First-principles data

| formula | symmetry | case | functional | result | experiment |
|---|---|---|---|---|---|
| ZrGeO4 | P321, #150 | pressurized to 0.5 GPa | r²SCAN | cell parameter a 5.360 Å; lattice parameter c 10.22 Å; crystallographic density D_x 2.976 g cm⁻³; ⟨d_NN⟩ 1.826 Å; average distance from the Zr site to its 4 nearest neighbors 1.953 Å | - |
| ordered In0.25Ga0.25Al0.5Sb | Cm, #8 | +0.5% [001] uniaxial strain | GGA-PBEsol | cell parameter a 14.56 Å; length of lattice vector b 4.398 Å; lattice parameter c 7.672 Å; crystallographic density D_x 4.978 g cm⁻³; ⟨d_NN⟩ 2.669 Å; shortest In–neighbor distance in the first coordination shell 2.782 Å | - |
| ordered Mg0.5Zn0.5WO4 | P2, #3 | pressurized to 12 GPa | GGA-PBE | cell parameter a 4.615 Å; length of lattice vector b 5.623 Å; lattice parameter c 4.880 Å; crystallographic density D_x 7.675 g cm⁻³; ⟨d_NN⟩ 1.870 Å; shortest Zn–neighbor distance in the first coordination shell 1.993 Å | - |
| TaMo5 | P2/m | +3% uniaxial strain along [010] | LDA | cell parameter a 2.684 Å; length of lattice vector b 4.548 Å; lattice parameter c 7.611 Å; crystallographic density D_x 11.81 g cm⁻³; ⟨d_NN⟩ 2.654 Å; shortest Mo–neighbor distance in the first coordination shell 2.624 Å | - |
| KScHf2O6 | Amm2 | at 7.5 GPa | GGA-PBE | cell parameter a 8.110 Å; length of lattice vector b 5.622 Å; lattice parameter c 5.842 Å; crystallographic density D_x 6.696 g cm⁻³; ⟨d_NN⟩ 2.078 Å; shortest K–neighbor distance in the first coordination shell 2.811 Å | - |
| Pb2ZrTiO6 | Pmm2 | +0.5% biaxial strain in the (010) plane | GGA-PBEsol | cell parameter a 4.032 Å; length of lattice vector b 7.913 Å; lattice parameter c 4.285 Å; crystallographic density D_x 7.888 g cm⁻³; ⟨d_NN⟩ 2.036 Å; shortest Zr–neighbor distance in the first coordination shell 1.969 Å | - |
| TiNbC2 | P4/mmm, #123 | under biaxial strain of +1.5% in the (001) plane | GGA-PBEsol | cell parameter a 3.146 Å; lattice parameter c 4.348 Å; crystallographic density D_x 6.360 g cm⁻³; ⟨d_NN⟩ 2.174 Å; shortest C–neighbor distance in the first coordination shell 2.174 Å; largest C–ligand distance in the first coordination shell 2.224 Å | - |
| BaCdAs2O7 | P-1, #2 | under biaxial strain of +3% in the (001) plane | GGA-PBEsol | cell parameter a 5.996 Å; length of lattice vector b 7.545 Å; lattice parameter c 7.557 Å; crystallographic density D_x 5.110 g cm⁻³; ⟨d_NN⟩ 1.853 Å; shortest As–neighbor distance in the first coordination shell 1.692 Å | BaCdAs2O7 (P-1): a = 5.811, b = 7.295, c = 7.72 Å (single crystal, single-crystal X-ray diffraction, on the paper's own axes) |
| LiSiNO | Pca2_1, #29 | -1.2% [010] uniaxial strain | GGA-PBE | cell parameter a 5.246 Å; length of lattice vector b 6.334 Å; lattice parameter c 4.797 Å; crystallographic density D_x 2.710 g cm⁻³; ⟨d_NN⟩ 1.722 Å; shortest N–neighbor distance in the first coordination shell 1.764 Å | LiSiNO (Pca21): a = 5.199, b = 6.389, c = 4.74 Å (on the paper's own axes) |
| YGaAl2N4 | P-42m, #111 | +1% [001] uniaxial strain | GGA-PBEsol | cell parameter a 4.582 Å; lattice parameter c 4.725 Å; crystallographic density D_x 4.495 g cm⁻³; ⟨d_NN⟩ 1.971 Å; shortest Ga–neighbor distance in the first coordination shell 2.002 Å; largest Ga–ligand distance in the first coordination shell 2.002 Å | - |
| Lu2Ge2O5 | P-3m1, #164 | - | GGA-PBE | cell parameter a 3.402 Å; lattice parameter c 13.66 Å; crystallographic density D_x 6.977 g cm⁻³; ⟨d_NN⟩ 2.272 Å; shortest Ge–neighbor distance in the first coordination shell 2.399 Å; largest Ge–ligand distance in the first coordination shell 2.425 Å | - |
| Pb2HfTiO6 | P4/mmm | at 20 GPa | GGA-PBEsol | cell parameter a 3.919 Å; lattice parameter c 7.761 Å; crystallographic density D_x 10.26 g cm⁻³; ⟨d_NN⟩ 2.078 Å; shortest Pb–neighbor distance in the first coordination shell 2.701 Å; largest Pb–ligand distance in the first coordination shell 2.815 Å | - |
| MoRu3 | P6_3/mmc, #194 | under biaxial strain of -1.5% in the (0001) plane | r²SCAN | cell parameter a 5.378 Å; lattice parameter c 4.366 Å; crystallographic density D_x 12.12 g cm⁻³; ⟨d_NN⟩ 2.678 Å; shortest Ru–neighbor distance in the first coordination shell 2.677 Å; largest Ru–ligand distance in the first coordination shell 2.694 Å | - |
| ordered Cs0.5Rb0.5PbI3 | P4/mmm, #123 | - | GGA-PBEsol | cell parameter a 6.255 Å; lattice parameter c 12.51 Å; crystallographic density D_x 4.730 g cm⁻³; ⟨d_NN⟩ 3.384 Å | - |
| TiIrSi2 | Pmn2_1, #31 | - | GGA-PBE | cell parameter a 3.945 Å; length of lattice vector b 5.725 Å; lattice parameter c 5.055 Å; crystallographic density D_x 8.618 g cm⁻³; ⟨d_NN⟩ 2.519 Å | - |
| NbSn3S8 | - | two-dimensional (2D) nanosheet | GGA-PBE | cell parameter a 7.381 Å; ⟨d_NN⟩ 2.540 Å; out-of-plane distance between the outermost atoms 2.972 Å; shortest Nb–neighbor distance in the first coordination shell 2.499 Å; largest Nb–ligand distance in the first coordination shell 2.499 Å | - |
| EuFe4B4 | P42/n | - | PBE+U | cell parameter a 7.050 Å; lattice parameter c 3.822 Å | - |
| Mo3ReS8 | P-6m2, #187 | pressurized to 1.5 GPa | PBE+D3(BJ) | cell parameter a 3.129 Å; lattice parameter c 23.59 Å; crystallographic density D_x 6.065 g cm⁻³; ⟨d_NN⟩ 2.394 Å; shortest Re–neighbor distance in the first coordination shell 2.393 Å; largest Re–ligand distance in the first coordination shell 2.393 Å | - |
| In2S3 | R-3m | +0.75% biaxial strain in the (0001) plane | PBE+D3(BJ) | cell parameter a 3.838 Å; lattice parameter c 26.19 Å; crystallographic density D_x 4.858 g cm⁻³; ⟨d_NN⟩ 2.590 Å; shortest In–neighbor distance in the first coordination shell 2.529 Å; largest In–ligand distance in the first coordination shell 2.836 Å | unstrained In2S3 (β, I41/amd): density 4.63 g/cm³ (300 K) |
| ordered Co2Ge0.25Si0.75 | Imm2, #44 | pressurized to 4 GPa | GGA-PBEsol | cell parameter a 3.855 Å; length of lattice vector b 9.649 Å; lattice parameter c 6.676 Å; crystallographic density D_x 8.403 g cm⁻³; ⟨d_NN⟩ 2.277 Å; mean first-shell distance at the Co site 2.476 Å | - |
| In2ScAlN4 | R3m | - | GGA-PBEsol | cell parameter a 3.163 Å; lattice parameter c 30.93 Å; crystallographic density D_x 6.648 g cm⁻³; ⟨d_NN⟩ 2.210 Å; shortest Al–neighbor distance in the first coordination shell 2.125 Å; largest Al–ligand distance in the first coordination shell 2.146 Å | - |
| Co2OS | P-4m2 | no spin | GGA-PBE | cell parameter a 2.932 Å; lattice parameter c 5.613 Å; crystallographic density D_x 5.709 g cm⁻³; ⟨d_NN⟩ 1.981 Å | - |
| ordered W0.75Mo0.25S2 | P-6m2, #187 | pressurized to 4 GPa | PBE+D3(BJ) | cell parameter a 3.120 Å; lattice parameter c 23.33 Å; crystallographic density D_x 7.630 g cm⁻³; ⟨d_NN⟩ 2.393 Å; shortest W–neighbor distance in the first coordination shell 2.395 Å; largest W–ligand distance in the first coordination shell 2.395 Å | - |
| KPdIn | F-43m, #216 | pressurized to 3 GPa | GGA-PBE | cell parameter a 6.836 Å; crystallographic density D_x 5.414 g cm⁻³; ⟨d_NN⟩ 2.960 Å; shortest In–neighbor distance in the first coordination shell 2.960 Å; largest In–ligand distance in the first coordination shell 2.960 Å; (V − V_0)/V_0 -8.117 % | - |
| BeCd4Se2Te3 | Cm | -1% uniaxial strain along [001] | r²SCAN | cell parameter a 22.81 Å; length of lattice vector b 4.387 Å; lattice parameter c 6.170 Å; crystallographic density D_x 5.580 g cm⁻³; ⟨d_NN⟩ 2.572 Å; shortest Cd–neighbor distance in the first coordination shell 2.662 Å | - |
| TaNb2Ru3 | P4/mmm | - | GGA-PBE | cell parameter a 3.060 Å; lattice parameter c 10.26 Å; crystallographic density D_x 11.58 g cm⁻³; ⟨d_NN⟩ 2.726 Å; shortest Ta–neighbor distance in the first coordination shell 2.694 Å; largest Ta–ligand distance in the first coordination shell 2.694 Å | - |
| Cr5Ga2B3 | R-3m, #166 | - | GGA-PBE | cell parameter a 2.908 Å; lattice parameter c 45.05 Å | - |
| MgAl | R-3m, #166 | +0.5% [1-100] uniaxial strain | GGA-PBEsol | cell parameter a 3.046 Å; lattice parameter c 14.38 Å; crystallographic density D_x 2.218 g cm⁻³; ⟨d_NN⟩ 2.970 Å; shortest Mg–neighbor distance in the first coordination shell 2.970 Å; largest Mg–ligand distance in the first coordination shell 3.046 Å | - |
| SnZnS2 | R3m, #160 | under biaxial strain of +1.2% in the (0001) plane | rev-vdW-DF2 | cell parameter a 3.880 Å; crystallographic density D_x 4.103 g cm⁻³; ⟨d_NN⟩ 2.453 Å; shortest S–neighbor distance in the first coordination shell 2.277 Å; largest S–ligand distance in the first coordination shell 2.629 Å | - |
| IrTe2 | Pa-3 | - | PBE+D3(BJ) | cell parameter a 6.466 Å; crystallographic density D_x 10.99 g cm⁻³; ⟨d_NN⟩ 2.666 Å; minimum pair distance r_min around Ir sites 2.666 Å | a = 6.432 Å (powder); IrTe2 (P-3m1): density 10.3 g/cm³ (X-ray density) |
| ordered ZnS0.6Se0.4 | R3m, #160 | - | GGA-PBE | cell parameter a 3.931 Å; lattice parameter c 48.27 Å; crystallographic density D_x 4.481 g cm⁻³; ⟨d_NN⟩ 2.388 Å; shortest Zn–neighbor distance in the first coordination shell 2.353 Å; largest Zn–ligand distance in the first coordination shell 2.488 Å | - |
| ordered WS1.25Te0.75 | Pm, #6 | pressurized to 1 GPa | PBE+D3(BJ) | cell parameter a 5.635 Å; length of lattice vector b 3.263 Å; lattice parameter c 12.75 Å; crystallographic density D_x 9.057 g cm⁻³; ⟨d_NN⟩ 2.486 Å; shortest W–neighbor distance in the first coordination shell 2.387 Å | - |